| Formula | Symmetry | Case | Theory | Remark | Result | experimental value |
|---|---|---|---|---|---|---|
| willemite-II Si3N4 | I-43d | - | PET-OMat-S+D3(BJ) (machine-learned potential) | - | energy relative to the P63/m structure 70.60 meV/atom | - |
| rhombohedral Na4HgSb2 | R-3m | - | DFT-LDA | - | theoretical smallest direct gap 0.911 eV | - |
| NaCuO2 | P4/mmm | - | GGA-PBEsol | - | energy of formation -0.8 eV per atom | - |
| orthorhombic AgCuS | Cmcm | -3.6% biaxial strain in the (010) plane | GGA-PBE | - | energy relative to the unstrained cell 12.04 meV/atom; mean in-plane stress, positive in tension -2.749 GPa | - |
| ScPd3 | Pm-3m | on the lattice of ScAl3 | GGA-PBE | - | density of states within about 0.2 eV of the Fermi level 0.638 states/eV per atom; mean Fermi velocity 3.673 10⁵ m/s | - |
| rhombohedral Hg6SSe5 | R3 | - | GGA-PBEsol | - | bulk modulus 52 GPa | - |
| tetragonal ZrHfO4 | P4/mmm | - | GW (G0W0@PBE) | - | theoretical smallest direct gap 4.739 eV | - |
| 2H-CuGaO2 | - | +2% biaxial strain in the (0001) plane | GGA-PBEsol | - | volume 11 Å³ per atom | unstrained CuGaO2 (R-3m): volume 11.32 Å³/atom (diffraction) |
| orthorhombic Ti3Mo3Al4 | Amm2 | - | GGA-PBE | - | density of states within about 0.2 eV of the Fermi level 0.430 states/eV per atom | - |
| Pt5Ga3 | Cmmm | - | GGA-PBE | - | volume 15 Å³ per atom | volume 14.74 Å³/atom (diffraction) |
| rutile TiO2 | P42/mnm | -0.75% biaxial strain in the (001) plane | GGA-PBE | - | lattice constant a 4.612 Å; lattice constant c 2.982 Å; density 4.182 g/cm³; mean distance to the nearest neighbour 1.961 Å; shortest distance from O to its first shell of neighbours 1.961 Å; longest distance from O to its first shell of neighbours 1.987 Å | unstrained TiO2 (rutile, P42/mnm): a = 4.587, c = 2.954 Å, density 4.25 g/cm³ (from X-ray cell) |
| Ni2AsBr | P-6m2 | at 10 GPa | GGA-PBEsol | - | volume 14 Å³ per atom | - |
| RbBiO2 | C2/c | - | GGA-PBE | - | volume 23 Å³ per atom | - |
| orthorhombic In2AlP2Sb | Imm2 | - | PET-MAD-S 1.6 (machine-learned potential) | - | lowest optical phonon at the zone centre (negative if imaginary) 54.90 cm⁻¹ | - |
| spinel CdCr2Se4 | Fd-3m | +2% uniaxial strain along [111] | GGA-PBE | - | lattice constant a 10.90 Å; density 5.464 g/cm³; mean distance to the nearest neighbour 2.575 Å; shortest distance from Se to its first shell of neighbours 2.556 Å; longest distance from Se to its first shell of neighbours 2.668 Å; mean transverse strain -0.560 % | unstrained CdCr2Se4 (spinel, Fd-3m): a = 10.721 Å, density 5.68 g/cm³ |
| trigonal InAlPAs | P3m1 | -1.6% biaxial strain in the (0001) plane | PET-OMAD-S (machine-learned potential) | without LO-TO splitting | top optical phonon 396 cm⁻¹ | - |
| rhombohedral Mn2Ag4GaSi | R-3m | - | PET-OMat-S (machine-learned potential) | without LO-TO splitting | top optical phonon 186 cm⁻¹ | - |
| tetragonal Pb2ZrTiO6 | P4mm | +1.2% biaxial strain in the (001) plane | GGA-PBEsol | - | volume 14 Å³ per atom | - |
| MgAg2SiS4 | Pmn21 | - | GGA-PBE | - | hole mass (harmonic mean over directions) 1.065 m_e; shear modulus (Hill average) 17.46 GPa; Young's modulus (Hill average) 47.35 GPa; Poisson's ratio (Hill average) 0.356; longitudinal speed of sound in a polycrystal 4.582 km/s | - |
| CrOF | - | 2D sheet | MACE-MPA-0 (machine-learned potential) | - | lowest optical phonon at the zone centre (negative if imaginary) 132.8 cm⁻¹ | - |
| W4Cr2CN | P-3m1 | - | PET-OMat-S (machine-learned potential) | - | energy of formation 0.2 eV per atom | - |
| monoclinic FeCl2 | C2/m | +0.5% uniaxial strain along [010] | GGA-PBEsol | not the ground state; doubtful | density of states within about 0.4 eV of the Fermi level 0.958 states/eV per atom | - |
| MnRh2Ti | Fm-3m | - | vdW-DF-C09 | - | net moment 1.2 μB per atom | - |
| hexagonal La2O3 | P-3m1 | +1.5% biaxial strain in the (10-10) plane, other dimensions held | GGA-PBEsol | without LO-TO splitting | top optical phonon 428 cm⁻¹ | unstrained La2O3 (P-3m1): highest zone-centre phonon 408 cm⁻¹ (single crystal, Raman spectroscopy) |